Q: What does RPBE give for orthorhombic K3SbS4?
A: The volume is 33.7 Å3/atom.
In experiments on it, the volume is 29.12 Å³/atom (diffraction).

Q: What does LAK give for TbIG (Tb3Fe5O12)?
A: The volume is 12.2 Å3/atom.
Measurements on it find a volume of 12.02 Å³/atom (diffraction).

Q: What does rev-vdW-DF2 give for C15 HoIr2?
A: The volume is 17.7 Å3/atom.
Measurements on HoIr2 (Fd-3m) find a volume of 17.60 Å³/atom (diffraction).

Task: estimate the rev-vdW-DF2 result for Pb5S2I6 [C2/m].
Answer: volume 36.0 Å3/atom
When Pb5S2I6 (C2/m) is measured, the volume is 35.26 Å³/atom (diffraction).

Q: What does revPBE give for CdSc2S4 [Fd-3m]?
A: The volume is 23.2 Å3/atom.

Task: estimate the r2SCAN result for alpha-As2Te3 [C2/m].
Answer: volume 30.8 Å3/atom
In experiments on it, the volume is 28.45 Å³/atom (diffraction).

Task: estimate the BEEF-vdW result for Sc2Co [I4/mcm].
Answer: volume 18.7 Å3/atom
In experiments on it, the volume is 19.04 Å³/atom (diffraction).

Q: What does r2SCAN+rVV10 give for CsLu7Se11 [Cmce]?
A: The volume is 27.9 Å3/atom.
Experimentally, it has a volume of 28.19 Å³/atom (293 K, diffraction).

Task: estimate the HSEsol result for Ba2V4Te3O18 [C2/c].
Answer: volume 14.8 Å3/atom
In experiments on it, the volume is 15.09 Å³/atom (293 K, diffraction).

Task: estimate the AM05 result for rocksalt BaSe [Fm-3m].
Answer: volume 35.7 Å3/atom
In the lab, BaSe (Fm-3m) shows a volume of 35.94 Å³/atom (diffraction).

Q: What does PBE+D3 give for monoclinic CuO?
A: The volume is 10.9 Å3/atom.
In the lab, CuO (C2/c) shows a volume of 10.11 Å³/atom (diffraction).

Q: What does revPBE+D3 give for AsI3 [R-3] (remark: it relaxed far from the starting structure)?
A: The volume is 35.2 Å3/atom.
Measurements on it find a volume of 40.19 Å³/atom (diffraction).

Task: estimate the r2SCAN+D3 result for Ba4Cu3Ge20 [Pm-3n].
Answer: volume 22.2 Å3/atom
In the lab, it shows a volume of 22.53 Å³/atom (diffraction).

Task: estimate the PBE+D3 result for RbCuZrSe3 [Cmcm].
Answer: volume 24.5 Å3/atom

Task: estimate the r2SCAN0 result for bcc Fe [Im-3m].
Answer: volume 12.2 Å3/atom
Measurements on it find a volume of 11.64 Å³/atom (10 K, diffraction).

Q: What does PBE0 give for L12 ZrRh3 [Pm-3m]?
A: The volume is 15.0 Å3/atom.
Measurements on it find a volume of 15.14 Å³/atom (diffraction).